Formula	Symmetry	System	Functional	Remark	Result	measured
In3GaAl4As8	Pm	neutral Al vacancy (site 1 of 4), 32-atom cell, from the pure elements	PBEsol+D3(BJ)	doubtful: it includes the strain energy of another functional's geometry	defect formation enthalpy ΔHf 3.9 eV	-
SrAgAl2Si(010) surface	#44	6.6 Å film	PET-MAD-S 1.6 (machine-learned potential)	-	γ_surf 1.0 J/m²	-
GeSb2Te4	R-3m	-	GGA-PBEsol	-	a-axis length 4.246 angstrom; lattice constant c 38.82 angstrom; theoretical density 6.793 g/cm3; ⟨dNN⟩ 2.982 angstrom; closest atom–atom distance 2.933 angstrom	a = 4.252, c = 41.13 Å (21-layer polytype, powder, X-ray diffraction), density = 6.467 g/cm³ (stable, layered, calculated from lattice parameters)
Ag2CO3	#11	platinum-for-silver substitution (Pt_Ag), 1 in 12	WC	-	total spin moment ms of the cell 0.992 μ_B; largest local magnetic moment (spin contribution) 0.301 μ_B	-
TaVW4Mo2	#115	zirconium-for-tantalum substitution (Zr_Ta), 1 in 4	HSE	-	substitution energy 1.0 eV	-
AgAu3Hg4S4	P-1	-	GGA-PBEsol	-	transverse acoustic velocity vT in polycrystalline form 0.746 km s⁻¹; elastic Debye temperature θD 87.98 K	-
Sc5Bi3SbTe	#8	-	MACE-MPA-0 (machine-learned potential)	-	bulk modulus K 61 GPa	-
V3Pt5	#38	-	GGA-PBEsol	-	atomic volume 14 Å3/atom	-
Hf2InN	#160	-	r²SCAN	-	a-axis length 3.228 angstrom; lattice constant c 22.30 angstrom; theoretical density 12.03 g/cm3; ⟨dNN⟩ 2.452 angstrom; closest atom–atom distance 2.233 angstrom	-
Ba2AlTe4	P21/m	neutral Te vacancy (site 2 of 3), 28-atom cell, from the pure elements	HSE	doubtful: it includes the strain energy of another functional's geometry	defect formation enthalpy ΔHf 2.4 eV	-
Cu4Al7NiO16	C2221	middle pair	optPBE-vdW	-	electronic DOS in a window of about ±0.4 eV centered on the Fermi energy 0.421 states/eV per atom; spin polarisation of the electronic states near the Fermi level -64.63 %; total spin moment ms of the cell 5.998 μ_B; largest local magnetic moment (spin contribution) 0.569 μ_B	-
LiNbO2	P63/mmc	Ru substituting for Li, 1 in 8	PET-OMat-S (machine-learned potential)	-	substitution energy 7.0 eV	-
Ta2MoGe2Si4	#5	neutral silicon monovacancy (V_Si) (next to 2 Ge, 3 Mo, 3 Si and 2 Ta), 27-atom cell, from the pure elements	rev-vdW-DF2	doubtful: it includes the strain energy of another functional's geometry	defect formation enthalpy ΔHf 1.4 eV	-
Cu4ZrS4	#121	-	MS0	-	electron band mass 0.54 m₀	-
CaMgMo2O8	#89	-	LDA	-	electron band mass 1.71 m₀	-
perovskite YGaO3(100) surface	#62	11.1 Å film	r²SCAN	-	IP 6.5 eV	-
Hf2CN4	P-3m1	(11-20) surface, 3.5 Å film	SevenNet-0 (machine-learned potential)	-	γ_surf 1.1 J/m²	-
VMo3B4	#6	-	r²SCAN	-	theoretical density 7.919 g/cm3; ⟨dNN⟩ 2.056 angstrom; a-axis length 4.473 angstrom; lattice constant b 3.054 angstrom; lattice constant c 5.865 angstrom; lattice parameter β (conventional cell) 90.66 degrees	-
NiAu2(110) surface	#139	4.0 Å film	LDA	-	WF 5.5 eV	-
KBiSe2(11-20) surface	#160	8.4 Å film	r²SCAN	-	γ_surf 0.3 J/m²	-
NbAu2	#139	neutral antisite gold on the niobium sublattice (Au_Nb), 27-atom cell, Nb-rich	GGA-PBEsol	-	defect formation enthalpy ΔHf 1.3 eV	-
Sr2Pd	-	(001) film, about 10 Å thick, with La for the outermost Sr	SOGGA	-	calculated energy band gap 0.0 eV	-
Sc3Ru2Ni	#123	zinc-for-nickel substitution (Zn_Ni), 1 in 4	HSE	-	electronic DOS in a window of about ±0.4 eV centered on the Fermi energy 0.367 states/eV per atom	-
Si3GeSn2	#156	lead-for-silicon substitution (Pb_Si) (site 5 of 6), 1 in 18	r2SCAN+rVV10	-	substitution energy 0.9 eV	-
Zn2In2O5	R3m	(11-20) surface, 6.9 Å film	GGA-PBEsol	-	γ_surf 0.9 J/m²	-
SiTe	Cmc21	Sn substituting for Si, 1 in 24	rVV10	-	calculated HOMO-LUMO energy gap ΔEHL 0.146 eV	-
Ca5AuZn4(110) surface	#123	5.1 Å film	r²SCAN	-	γ_surf 0.6 J/m²	-
In5AlAs3Sb3	Pm	neutral In vacancy (site 2 of 5), 24-atom cell, from the pure elements	HSE	doubtful: it includes the strain energy of another functional's geometry	defect formation enthalpy ΔHf 3.5 eV	-
GaAl4P2Sb2As	#5	-	B3LYP	-	calculated energy band gap 1.9 eV	-
chalcopyrite MgSiAs2	-	antimony-for-silicon substitution (Sb_Si), 1 in 16	HSE	-	calculated maximum bandgap in the neighbourhood of the Fermi energy 1.521 eV; calculated HOMO-LUMO energy gap ΔEHL 0.000 eV	undoped MgSiAs2 (I-42d): band gap = 1.83 eV
4Hc-TaSe2	-	-	LDA	-	electronic DOS in a window of about ±0.4 eV centered on the Fermi energy 0.680 states/eV per atom	-
Sc2SnO2	#139	-	rVV10	-	electronic DOS in a window of about ±0.2 eV centered on the Fermi energy 0.215 states/eV per atom; arithmetic mean of the Voigt and Reuss shear moduli 27.71 GPa; Young's modulus E in the Hill approximation 73.62 GPa; single-crystal elastic constant C11 143.8 GPa; single-crystal elastic constant C12 72.17 GPa; single-crystal elastic constant C13 30.78 GPa	-